rev-vdW-DF2 gives P substituting for S in Pb7S2Se5 (C2/m) (1 in 6) a computed widest band gap in the vicinity of the Fermi level of 0.298 eV and a computed highest occupied to lowest unoccupied eigenvalue gap of 0.000 eV.
PBEsol+U predicts that monoclinic Ba1 Cr1 O6 Se1 (C2) has a computed widest band gap in the vicinity of the Fermi level of 0.944 eV and a computed highest occupied to lowest unoccupied eigenvalue gap of 0.944 eV.
HSE06 gives rhombohedral Cs1 I6 In2 La1 (R3) a computed widest band gap in the vicinity of the Fermi level of 3.157 eV and a computed highest occupied to lowest unoccupied eigenvalue gap of 3.157 eV.
LDA gives the Tl_Sn defect in cubic Li1 Pd1 Sc1 Sn1 (F-43m) (1 out of 8) a computed widest band gap in the vicinity of the Fermi level of 0.431 eV and a computed highest occupied to lowest unoccupied eigenvalue gap of 0.000 eV.
HSE06+D3(BJ) predicts that orthorhombic Bi1 N1 O4 (Aem2) has a computed widest band gap in the vicinity of the Fermi level of 4.211 eV and a computed highest occupied to lowest unoccupied eigenvalue gap of 4.211 eV.
r2SCAN gives the S_F defect in monoclinic Ag2 F1 H2 I1 O1 (P2_1) (1 out of 4) a computed widest band gap in the vicinity of the Fermi level of 1.135 eV and a computed highest occupied to lowest unoccupied eigenvalue gap of 0.303 eV.
HSE06 predicts that a neutral Na interstitial in NaSr4B3N6 (Im-3m) (28-atom cell) has a computed widest band gap in the vicinity of the Fermi level of 2.413 eV and a computed highest occupied to lowest unoccupied eigenvalue gap of 0.000 eV.
HSE06 gives the V_Mn^{0} defect in orthorhombic MnWO4 (manganese tungsten oxide) (Cmcm) (36-atom host supercell) (remark: not the ground state) a computed widest band gap in the vicinity of the Fermi level of 1.331 eV, a computed highest occupied to lowest unoccupied eigenvalue gap of 0.116 eV, a total spin moment per cell of 23 μ_B and a largest atomic spin magnetic moment of 4.290 μ_B.
PBEsol0 gives the S_O defect (5-fold site) in monoclinic Ni1 O6 Po1 Sr2 (C2/m) (1 out of 18) (remark: doubtful) a computed widest band gap in the vicinity of the Fermi level of 1.241 eV and a computed highest occupied to lowest unoccupied eigenvalue gap of 1.241 eV.
PBEsol predicts that a freestanding sheet of Ac1 I1 Pt1 has a computed widest band gap in the vicinity of the Fermi level of 0.760 eV and a computed highest occupied to lowest unoccupied eigenvalue gap of 0.760 eV.
HSE06 predicts that the Si_Ge^{0} defect in hexagonal Ge1 Si5 (P-6m2) (48-atom host supercell) has a computed widest band gap in the vicinity of the Fermi level of 0.913 eV and a computed highest occupied to lowest unoccupied eigenvalue gap of 0.913 eV.
r2SCAN+D3(BJ) predicts that the Hg_Ga defect (site 2 of 2) in monoclinic Ca1 Ga4 O7 (C2/c) (1 out of 8) has a computed widest band gap in the vicinity of the Fermi level of 2.395 eV and a computed highest occupied to lowest unoccupied eigenvalue gap of 0.509 eV.
LAK gives the V_Sn^{0} defect (site 1 of 2) in tetragonal ordered Hf0.5Zr0.5SnS4 (I-4m2) (24-atom host supercell) a computed widest band gap in the vicinity of the Fermi level of 0.724 eV and a computed highest occupied to lowest unoccupied eigenvalue gap of 0.724 eV.
HSE06 gives MoBiF6 (R-3) (remark: doubtful: it relaxed to a cell whose proportions differ from the given one's by over 8%) a computed widest band gap in the vicinity of the Fermi level of 3.611 eV, a computed highest occupied to lowest unoccupied eigenvalue gap of 3.611 eV and a largest atomic spin magnetic moment of 2.016 μ_B.
HSE06 predicts that the Sr_Ti defect in LiNbO3-type magnesium titanium trioxide (1 out of 8) has a computed widest band gap in the vicinity of the Fermi level of 2.309 eV, a computed highest occupied to lowest unoccupied eigenvalue gap of 1.899 eV, a total spin moment per cell of 2 μ_B and a largest atomic spin magnetic moment of 0.530 μ_B. As measured, undoped MgTiO3 (geikielite, R-3) has a band gap of 3.7 eV.
DD-r2SCANH predicts that Ru substituting for Ti in beta-Al2TiO5 (Cmcm) (1 in 6) has a computed widest band gap in the vicinity of the Fermi level of 3.579 eV, a computed highest occupied to lowest unoccupied eigenvalue gap of 3.579 eV, a total spin moment per cell of 2 μ_B and a largest atomic spin magnetic moment of 1.604 μ_B.
HSE06 gives the Zn_Cu defect in tetragonal ordered CuIn0.5Al0.5S2 (I-42m) (1 out of 8) a computed widest band gap in the vicinity of the Fermi level of 1.527 eV and a computed highest occupied to lowest unoccupied eigenvalue gap of 0.000 eV.
B3LYP gives Ga substituting for In in wurtzite InAs (P63mc) (1 in 18) a computed widest band gap in the vicinity of the Fermi level of 0.324 eV and a computed highest occupied to lowest unoccupied eigenvalue gap of 0.324 eV. Experiment gives InAs (wurtzite, P63mc) a band gap of 0.44 eV (nanostructure, 300 K, polarized photocurrent spectroscopy).
M06-SX gives the N_O defect (site 1 of 3) in tetragonal Al1 Hf1 Nb1 O6 (P4_2nm) (with 8.33% nitrogen) a computed widest band gap in the vicinity of the Fermi level of 3.102 eV, a computed highest occupied to lowest unoccupied eigenvalue gap of 3.102 eV, a total spin moment per cell of 1 μ_B and a largest atomic spin magnetic moment of 0.593 μ_B.
HSE06 gives the Sn_Al defect in rhombohedral Al1 As1 Cd1 Se1 (R3m) (1 out of 7) a computed widest band gap in the vicinity of the Fermi level of 1.468 eV and a computed highest occupied to lowest unoccupied eigenvalue gap of 0.000 eV.
DD-RSH-CAM predicts that the Rb_Au^{0} defect in monoclinic Au1 Mg1 Rb1 Te2 (C2/m) (30-atom host supercell) has a computed widest band gap in the vicinity of the Fermi level of 2.988 eV and a computed highest occupied to lowest unoccupied eigenvalue gap of 2.988 eV.
HSE06+D3(BJ) predicts that Al substituting for Hf in HfS3 (P21/m) (1 in 8) has a computed widest band gap in the vicinity of the Fermi level of 0.959 eV, a computed highest occupied to lowest unoccupied eigenvalue gap of 0.668 eV, a total spin moment per cell of 1 μ_B and a largest atomic spin magnetic moment of 0.163 μ_B. In the lab, undoped HfS3 (ZrSe3 type, P21/m) shows an optical gap of 2.8 eV (optical absorption).
DSH gives the Se_N defect in rhombohedral MgCN2 (magnesium carbodiimide) (R-3m) (1 out of 32) a computed widest band gap in the vicinity of the Fermi level of 3.155 eV, a total spin moment per cell of 1 μ_B and a largest atomic spin magnetic moment of 0.331 μ_B.
r2SCAN+rVV10 gives the Cd_Cr defect (site 1 of 4) in monoclinic Cr3 K1 S5 (C2/m) (1 out of 12) (remark: not the ground state) a computed widest band gap in the vicinity of the Fermi level of 0.564 eV and a computed highest occupied to lowest unoccupied eigenvalue gap of 0.000 eV.